First-principles data

| crystal | symmetry | case | theory | remark | result | lab value |
|---|---|---|---|---|---|---|
| tetragonal BaPbHf$_2$O$_6$ | P4/mmm, no. 123 | -3% biaxial strain parallel to (001), zero out-of-plane strain | SevenNet-l3i5 (machine-learned potential) | - | E$_{strain}$ 36.19 meV/atom; average of the two in-plane principal stresses (tension taken as positive) -14.41 GPa | - |
| Sb₂SSeTe | R3m | +0.75% biaxial strain parallel to (0001) | PBE+D3(BJ) | - | E$_{strain}$ 0.807 meV/atom; average of the two in-plane principal stresses (tension taken as positive) 0.649 GPa | - |
| LiRhAl2 | Fm-3m | on the lattice of LiRhGa2 | DFT (PBEsol) | - | calculated energy band gap 0.00 eV | - |
| rutile vanadium(IV) oxide | P4$_2$/mnm, no. 136 | - | DFT (PBEsol) | without LO-TO splitting | highest-frequency Γ mode without LO–TO splitting 697 cm^-1 | VO2 (low-temperature phase, P21/c): highest zone-centre phonon 710 cm⁻¹ (infrared-active, E perpendicular to a_m, infrared spectroscopy) |
| monoclinic GeSi$_2$O$_6$ | C2, no. 5 | +3% (001) biaxial strain | SevenNet-l3i5 (machine-learned potential) | - | E$_{strain}$ 5.439 meV/atom; average of the two in-plane principal stresses (tension taken as positive) 2.045 GPa | - |
| orthorhombic LaBi$_2$ | Cmmm, no. 65 | fixed LaSn$_2$ cell | DFT (PBEsol) | - | average distance from each atom to its closest neighbor 3.222 Å; average of the 12 shortest interatomic distances from the Bi site 3.410 Å | - |
| Y2O3 | P6/mmm | - | DFT (PBE) | - | ρ 4.004 g/cm³; average distance from each atom to its closest neighbor 2.298 Å; lattice parameter a 5.952 Å; c-axis lattice parameter 3.053 Å; average of the 6 shortest interatomic distances from the Y site 2.298 Å | Y2O3 (cubic, Ia-3): density 5.033 g/cm³ |
| rhombohedral yttrium monoaluminate (YAlO$_3$) | R$\bar{3}$c, no. 167 | +1.5% [0001] uniaxial strain, lateral dimensions fixed | DFT (PBE) | - | E$_{strain}$ 2.505 meV/atom; uniaxial stress (tension positive) 5.090 GPa | - |
| InAlN2 | P3m1 | -1% biaxial strain in the (0001) plane | PET-OMat-S (machine-learned potential) | - | lowest ω$_{opt}$(Γ) (< 0 if imaginary) 144.7 cm^-1 | - |
| cuprite (dicopper oxide) | - | - | DFT (PBEsol) | - | bulk modulus K 134 GPa | bulk modulus 110 GPa (cuprite, low-temperature limit) |
| InGaAsBi | Pmm2 | - | DFT (PBE) | doubtful: differences from other cells or methods may come from unequal k-meshes, smearings or other settings; without LO-TO splitting | highest-frequency Γ mode without LO–TO splitting 199 cm^-1 | - |
| LiOH | P4/nmm | -2% biaxial strain in the (001) plane | r2SCAN+D4 | - | volume per atom 8.3 Å3/atom | unstrained LiOH (P4/nmm): volume 9.08 Å³/atom (diffraction) |
| AgCrS2 | R3m | - | PET-OMat-S (machine-learned potential) | - | enthalpy of formation -0.48 eV/atom | - |
| trigonal ReMoS$_2$Te$_2$ | P3m1, no. 156 | -2% (0001) biaxial strain | optB88-vdW | - | calculated energy band gap 0.00 eV | - |
| cubic trizinc diantimonide (Zn$_3$Sb$_2$) | Pn$\bar{3}$m, no. 224 | - | WC | - | volume per atom 24.7 Å3/atom | - |
| rhombohedral GaAlSb$_2$ | R3m, no. 160 | - | r2SCAN meta-GGA | - | calculated direct gap E$_g$,dir 0.706 eV | - |
| trigonal SiNbAlC | P$\bar{3}$m1, no. 164 | - | DFT (PBEsol) | - | ρ 4.947 g/cm³; average distance from each atom to its closest neighbor 2.277 Å; lattice parameter a 3.020 Å; c-axis lattice parameter 13.60 Å; average of the 3 shortest interatomic distances from the Si site 2.096 Å | - |
| hexagonal LuPdGe | P6$_3$mc, no. 186 | - | PET-MAD-S 1.6 (machine-learned potential) | - | enthalpy of formation -0.96 eV/atom | - |
| trigonal Ta$_2$HfNbCo$_6$Ge$_2$ | P3m1, no. 156 | - | MACE-MPA-0 (machine-learned potential) | - | enthalpy of formation -0.37 eV/atom | - |
| PbSi2N4 | P21/m | - | r2SCAN meta-GGA | - | average electron effective mass 0.43 m0 | - |
| tetragonal RuNiAl$_4$ | I4/mmm, no. 139 | -0.5% (001) biaxial strain | DFT (PBEsol) | - | strain along the (001) plane normal 0.213 % | - |
| WMoTe$_4$ | - | two-dimensional structure, uniaxially strained in-plane by -1.5%, normal to a shortest lattice vector | DFT (PBE) | - | E$_{vac}$ − E$_{CBM}$ 3.55 eV | - |
| CrPCl | - | two-dimensional structure, +3% in-plane uniaxial strain perpendicular to the shortest lattice vector, other dimensions fixed | WC | doubtful | ionization energy 6.19 eV | - |
| orthorhombic AgCuO | Cmme, no. 67 | under uniaxial strain of +3.6% in the [001] direction | DFT (PBE) | - | E$_{strain}$ 0.175 meV/atom | - |